Calculated properties

Crystal, Symmetry, System, lab value, Functional, Remark, Result
Ni1 Si1, -, "film with its surfaces parallel to the (010) planes, about 8 Å thick", -, PBEsol, -, lattice parameter along the a axis 2.964 Å; lattice parameter b 4.677 Å; average nearest-neighbor distance 2.304 Å; separation of the outermost nuclei along the surface normal 6.492 Å
Ge2 Sb2 Te5, "Cm, No. 8", "Bi(Ge) center (site 2 of 2), 1 in 8", -, PBEsol, -, lattice parameter along the a axis 13.36 Å; lattice parameter b 6.074 Å; cell parameter along the c axis 9.438 Å; ⟨d⟩ from the doped site to its 6 NNs 3.111 Å; per-atom volume change ΔV/V_0 1.195 %
HfTiBN, R3m, -, -, PBEsol, -, lattice parameter along the a axis 3.158 Å; cell parameter along the c axis 15.77 Å
Al1 Ga1 O3, -, "film with its surfaces parallel to the (0001) planes, about 9 Å thick", -, PBE, -, lattice parameter along the a axis 4.932 Å; average nearest-neighbor distance 1.873 Å; separation of the outermost nuclei along the surface normal 6.969 Å
LiLaSb2, P4/nmm, "Y substituting for La, 1 in 8", -, PBEsol, -, lattice parameter along the a axis 4.323 Å; cell parameter along the c axis 10.87 Å; ⟨d⟩ from the doped site to its 12 NNs 3.366 Å; per-atom volume change ΔV/V_0 -1.048 %
Zn4SeTe3, R3m, "I substituting for Te (site 3 of 3), 1 in 12", -, PBE, -, lattice parameter along the a axis 4.328 Å; cell parameter along the c axis 42.34 Å; ⟨d⟩ from the doped site to its 4 NNs 2.897 Å; per-atom volume change ΔV/V_0 2.083 %
A15 V3Si, -, "Zn(Si) center, 12.5% Zn", -, PBEsol, -, lattice parameter along the a axis 4.671 Å; ⟨d⟩ from the doped site to its 12 NNs 2.657 Å; per-atom volume change ΔV/V_0 0.503 %
N1 Zr2, "P42/mnm, No. 136", "O(N) center, 25% O", -, r2SCAN, -, lattice parameter along the a axis 5.412 Å; cell parameter along the c axis 3.299 Å; ⟨d⟩ from the doped site to its 6 NNs 2.293 Å; per-atom volume change ΔV/V_0 -0.268 %
FeTaSe4, Cm, -, -, PBE+D3(BJ), -, lattice parameter along the a axis 12.64 Å; lattice parameter b 3.382 Å; cell parameter along the c axis 5.596 Å; crystallographic density D_x 7.756 g/cc; average nearest-neighbor distance 2.441 Å; conventional unit cell angle β 98.48 degrees
As3 Br3 Sb4, "P-1, No. 2", "Te(Br) center (next to 6 Sb), 1 in 9", -, PBE+D3(BJ), -, lattice parameter along the a axis 4.036 Å; lattice parameter b 7.345 Å; cell parameter along the c axis 9.565 Å; ⟨d⟩ from the doped site to its 6 NNs 3.152 Å; per-atom volume change ΔV/V_0 -0.547 %
PbGeO3, C2/m, -, -, PBEsol, -, lattice parameter along the a axis 13.51 Å; lattice parameter b 3.041 Å; cell parameter along the c axis 7.413 Å
As1 Ce2 N1, "R-3m, No. 166", -, -, PBEsol, -, lattice parameter along the a axis 3.764 Å; cell parameter along the c axis 19.35 Å; crystallographic density D_x 7.745 g/cc; average nearest-neighbor distance 2.631 Å; closest atom–atom distance 2.546 Å
As1 B1 In2 P2, "I-4m2, No. 119", -, -, r2SCAN, -, lattice parameter along the a axis 3.815 Å; cell parameter along the c axis 17.46 Å
Ge4 Si3 Sn1, "P3m1, No. 156", "Al(Sn) center, 1 in 4", -, PBEsol, -, lattice parameter along the a axis 3.978 Å; cell parameter along the c axis 13.27 Å; ⟨d⟩ from the doped site to its 4 NNs 2.436 Å; per-atom volume change ΔV/V_0 -1.319 %
2H-WSSe, P63mc, -, -, r2SCAN+D3(BJ), -, lattice parameter along the a axis 3.233 Å; cell parameter along the c axis 12.71 Å
AlB2-type MgB2, "P6/mmm, No. 191", -, "a = 3.083, c = 3.524 Å (295 K, powder XRD)", PBE, -, lattice parameter along the a axis 3.078 Å; cell parameter along the c axis 3.508 Å
Mg2ZnO3, P-3m1, "Li substituting for Zn, 1 in 4", -, PBEsol, -, lattice parameter along the a axis 2.980 Å; cell parameter along the c axis 7.286 Å; ⟨d⟩ from the doped site to its 6 NNs 2.143 Å; per-atom volume change ΔV/V_0 -1.398 %
Si4 Ti1 Zr1, "Amm2, No. 38", "Sc(Zr) center, 20% Sc", -, PBE, -, lattice parameter along the a axis 3.620 Å; lattice parameter b 3.627 Å; cell parameter along the c axis 14.24 Å; ⟨d⟩ from the doped site to its 10 NNs 2.798 Å; per-atom volume change ΔV/V_0 -0.042 %
Ge1 Si1, "R3m, No. 160", -, -, PBEsol, -, lattice parameter along the a axis 3.932 Å; cell parameter along the c axis 48.07 Å
GaSc3N4, Pmmm, -, -, PBEsol, -, lattice parameter along the a axis 3.128 Å; lattice parameter b 4.458 Å; cell parameter along the c axis 6.202 Å
GeSi3, R-3m, -, -, PBE, -, lattice parameter along the a axis 3.913 Å; cell parameter along the c axis 38.27 Å
C1 Cr1 N1 Ti1, "R3m, No. 160", -, -, PBE, not the ground state, lattice parameter along the a axis 3.006 Å; cell parameter along the c axis 14.34 Å
cubic BaSi2, -, -, "a = 6.715 Å (SrSi2 type); BaSi2 (orthorhombic BaSi2 type, Pnma): density = 3.54 g/cm³", PBE, -, lattice parameter along the a axis 6.748 Å; crystallographic density D_x 4.182 g/cc; average nearest-neighbor distance 2.769 Å; mean Ba–neighbor distance (8 nearest neighbors) 3.403 Å
Al3 As1 In1 Sb3, "R3m, No. 160", "Se(Sb) center (next to 1 Al and 3 In), 8.33% Se", -, r2SCAN, -, lattice parameter along the a axis 4.338 Å; cell parameter along the c axis 42.65 Å; ⟨d⟩ from the doped site to its 4 NNs 2.698 Å; per-atom volume change ΔV/V_0 -0.622 %